Computed values

crystal, space group, case, expt., method, remark, result
ZrSiTe, -, "nanosheet, uniaxial ε = +1% along the shortest lattice translation", -, r²SCAN, without LO-TO splitting, highest-frequency Γ mode without LO–TO splitting 339 1/cm
NiAg5In4, C2/m, -, -, HSE06, -, D(E) averaged from about 0.2 eV below to about 0.2 eV above E_F 0.356 states/eV per atom
tetragonal Li2CdGeS4, I-42m, -, "Li2CdGeS4 (Pmn21): band gap = 3.1 eV (powder, diffuse reflectance)", B1WC, -, calculated E_g 3.32 eV
ZrCo5, F-43m, -, -, r²SCAN, -, average volume per atom 12.6 Å^3/atom
hexagonal Mg3La3IrPd2, P-62m, -, -, PET-OMat-S (machine-learned potential), -, single-crystal elastic constant C44 29.87 GPa; VRH Poisson's ratio 0.348; v_L (polycrystal) 3.618 km s⁻¹; shear sound speed (polycrystalline) 1.745 km s⁻¹; θ_D from elastic constants 203.1 K
orthorhombic MgSnO2, Pmmn, -, -, r²SCAN, -, mass density 4.998 g/cm^3; nearest-neighbor distance averaged over all atoms 2.139 Å; unit cell dimension a 3.071 Å; b-axis length 3.087 Å; unit cell dimension c 12.27 Å; average distance from the Mg site to its 5 nearest neighbors 2.154 Å
monoclinic C6FI2N3O6, C2, at a pressure of 2 GPa, -, r2SCAN+D4, -, calculated E_g 1.86 eV
tetragonal V4Mn5, I4/mmm, shear strain of +4.5% between the [001] and [100] directions, -, PET-OMat-S (machine-learned potential), -, strain energy 6.818 meV atom⁻¹; shear stress 4.147 GPa
massicot (PbO), -, "uniaxial strain ∥ [010]: +2%, transverse dimensions constant", -, r2SCAN+rVV10, -, nearest-neighbor distance averaged over all atoms 2.234 Å; smallest first-neighbour distance of oxygen 2.234 Å; distance from O to its farthest first-shell neighbor 2.472 Å
monoclinic Cd2Zr3O8, C2/m, +1.5% biaxial strain parallel to (010), -, PBEsol, -, CBM effective mass 0.47 m0
trigonal HfVSe3Te, P3m1, in the unit cell of HfTaSe3Te, -, HSE06, -, D(E) averaged from about 0.2 eV below to about 0.2 eV above E_F 0.253 states/eV per atom; spin polarization near the Fermi level 50.57 %; highest spin moment of any atom 1.829 Bohr magnetons
TaAs, I41md, -2% uniaxial strain along [100], -, HSE06, -, calculated E_g 0.00 eV
monoclinic AgZnBi, C2/m, "under biaxial strain of +2.4% in the (010) plane, other dimensions fixed", -, HISS, -, calculated E_g 0.00 eV
NbW2CN2, Amm2, -1% uniaxial strain along [100], -, MACE-MPA-0 (machine-learned potential), -, "strain energy 1.905 meV atom⁻¹; σ (uniaxial, tension positive) -5.888 GPa"
TiSnPtS6, R3, +1% biaxial strain in the (0001) plane, -, r2SCAN+D3(BJ), -, CBM effective mass 1.21 m0
orthorhombic PdZn4, Immm, in the unit cell of PdCu4, -, r²SCAN, -, B_0 225 GPa
rhombohedral MgB2GeO6, R-3, at a pressure of 8 GPa, -, r2SCAN+rVV10, -, calculated E_g 5.61 eV
orthorhombic WTeO6, Cmmm, -, -, r²SCAN, doubtful, harmonic average of the effective mass of holes over crystal directions 1.659 m0
monoclinic Hf2VSe6, C2/m, -, -, r2SCAN+D3(BJ), doubtful: it includes the strain energy of another functional's geometry, ΔH_f -1.27 eV/atom
Ru5Co2Ni5, C2/m, -, -, r²SCAN, doubtful, average volume per atom 11.9 Å^3/atom
orthorhombic La3CP, Cmcm, -, -, r²SCAN, -, B_0 58 GPa
monoclinic ordered ZnS0.4Se0.4Te0.2, C2/m, -, -, r²SCAN, -, mass density 5.767 g/cm^3; nearest-neighbor distance averaged over all atoms 2.495 Å; unit cell dimension a 12.63 Å; b-axis length 3.736 Å; unit cell dimension c 9.439 Å; conventional-cell β 119.0 deg
hexagonal Co4ZnGaN2, P-6m2, -, -, r²SCAN, -, unit cell dimension a 2.746 Å; unit cell dimension c 12.30 Å; mass density 8.246 g/cm^3; nearest-neighbor distance averaged over all atoms 2.069 Å
tetragonal Ba2ScBiO6, P4/mmm, "P4/mmm-ordered, unlike-pair fraction 67%", -, LDA, doubtful: it includes the strain energy of another functional's geometry, relative energy vs. Fm-3m ordering 44.93 meV atom⁻¹